Simulation summary

| compound | space group | system | theory | remark | net magnetic moment μ [μB per atom] | measured |
|---|---|---|---|---|---|---|
| ordered MnZr0.5Ti0.5O3 | No. 146 | uniaxially strained by +1% along [1-100] | PBE+U | - | 0.00 | - |
| Mn8Ni4Y | No. 139 | - | DFT-PBE | - | 0.00 | - |
| BiFe2O6Ti | No. 146 | - | DFT-HSE06 | - | 0.10 | - |
| Cl3FeK | No. 62 | biaxial ε∥ = -0.75%, (010) plane | DFT-PBEsol | - | 0.80 | - |
| La2O6ScTi | No. 123 | - | DFT-PBE | doubtful | 0.05 | - |
| Cr4CsKO9 | No. 12 | - | PBE+U | - | 0.53 | - |
| CoCuH4O4 | No. 2 | uniaxially strained by +1.6% along [100] | r²SCAN+rVV10 | - | 0.40 | - |
| rhombohedral vanadium(III) oxide | - | - | DFT-HSE06 | - | 0.80 | - |
| cubic spinel cobalt ferrite | - | - | DFT (LDA) | doubtful: the run may have ended in a false, metastable or unconverged electronic or spin state | 0.71 | saturation moment per atom 0.529 μB (spinel, 0 K) |
| La2O6RuSc | No. 87 | - | DFT-r2SCAN | - | 0.10 | - |
| Ba2MnMoO6 | No. 225 | biaxial ε∥ = +3%, (001) plane | RPBE | - | 0.42 | - |
| DyY | P-6m2 | - | SCAN | - | 2.98 | - |
| C5Sn3V2Zr | No. 194 | - | DFT-PBE | - | 0.00 | - |
| Fe2IrPd | No. 123 | - | revPBE | - | 0.00 | - |
| CoAl | P-3m1 | - | DFT-PBE | - | 0.00 | - |
| CsCl-type FeV | - | - | DFT (LDA) | - | 0.34 | net moment 0.41 μB/atom (roughly) |
| FeCo3S8 | R-3 | +2% biaxial strain in the (0001) plane | LAK | - | 0.42 | - |
| MnNi2Pt | No. 12 | - | LAK | - | 1.44 | - |
| CrInO8V2 | No. 12 | biaxial ε∥ = -2%, (001) plane | DFT-PBEsol | - | 0.25 | - |
| Eu2Nb3O10Rb | No. 123 | - | PBE+U | - | 0.87 | - |
| Mn2O3 | R-3c | spins ferromagnetic | DFT-r2SCAN | - | 1.58 | - |
| TiNbO4 | P-421m | - | DFT-r2SCAN | - | 0.17 | - |
| L12 AuFe3 | - | - | DFT-PBEsol | - | 1.94 | - |
| FeO7Rb2V2 | No. 113 | - | PBE+U | - | 0.33 | - |